| crystal | symmetry | system | method | remark | result | experiment |
|---|---|---|---|---|---|---|
| Hf₂Sn₂S₇Se | Cm | - | PET-MAD-S 1.6 (machine-learned potential) | - | ΔEf -1.11 eV/atom | - |
| molybdenum mononitride | P6₃mc | under a pressure of 10 GPa, initially wurtzite-type | GGA-PBE | - | calculated band gap 0.00 eV | MoN (B1, Fm-3m) at ambient pressure: band gap 0 eV (a metal, no gap) |
| Mg₄ZnCdO₆ | Pm | under biaxial strain of +0.5% in the (001) plane | r²SCAN | - | maximum first-shell bond length around magnesium 2.180 angstrom; lattice strain perpendicular to the (001) planes -0.263 % | - |
| GaBNP | P-6m2 | +1.6% uniaxial strain along [11-20] | PBEsol+D3 | doubtful: the gap is so narrow that the bands may be crossed or inverted | calculated Eg (direct) 0.372 eV | - |
| Mn₃Sn | P6₃/mmc | ferromagnetic | LAK | doubtful | volume per atom 18.0 Å³/atom | - |
| anatase (titania) | - | under biaxial strain of -0.5% in the (110) plane | GGA-PBEsol | - | unit-cell parameter a 3.774 angstrom; lattice parameter c 9.516 angstrom; density 3.914 g/cm3; nearest-neighbor distance averaged over all atoms 1.929 angstrom; shortest O nearest-neighbour distance 1.929 angstrom; maximum first-shell bond length around oxygen 1.981 angstrom | unstrained TiO2 (anatase, I41/amd): a = 3.784, c = 9.514 Å, density 3.9 g/cm³ (theoretical density) |
| HfPd3 | R-3m | - | r²SCAN | - | volume per atom 15.8 Å³/atom | HfPd3 (P63/mmc): volume 15.57 Å³/atom (diffraction) |
| Ga₄AlAs₅ | Cm | ε_[010] = -2%, uniaxial | GFN1-xTB (tight binding) | - | volume per atom 23.3 Å³/atom | - |
| dicesium trisulfide | Cmc2₁ | shear strain of +3.6% between the [010] and [001] directions | r²SCAN | - | harmonic mean of the directional hole effective masses 3.724 m₀; energy relative to the unstrained structure 0.898 meV per atom; shear component of the stress tensor 0.227 GPa | - |
| aluminium antimonide | - | under biaxial strain of +1% in the (111) plane | GGA-PBE | - | calculated Eg (direct) 1.083 eV | unstrained AlSb (zincblende, F-43m): smallest direct gap 2.3 eV (0 K, at zone centre) |
| W₂MoSi₆ | C222 | - | PET-OMAD-S (machine-learned potential) | without LO-TO splitting | highest Γ-point phonon frequency 411 1/cm | - |
| CaSbBr | Fmmm | - | r²SCAN | - | electronic density of states near the Fermi level (within about 0.2 eV) 0.233 states/eV per atom | - |
| Ta₈C₅ | R3̄m | - | SevenNet-l3i5 (machine-learned potential) | - | lowest zone-center optical phonon frequency (negative if imaginary) 104.3 1/cm | - |
| TaCo₃ | R3̄m | pressure: 15 GPa | GGA-PBEsol | - | volume change -4.780 % | - |
| rock-salt indium(II) selenide | Fm3̄m | - | PBE+D3(BJ) | - | bulk modulus B0 56 GPa | bulk modulus 51.2 GPa (rock-salt, high-pressure phase, extrapolated to zero pressure, powder XRD) |
| SnSi₄ | Cm | under biaxial strain of +1% in the (010) plane | GLLB-SC | - | calculated Eg (direct) 0.796 eV | - |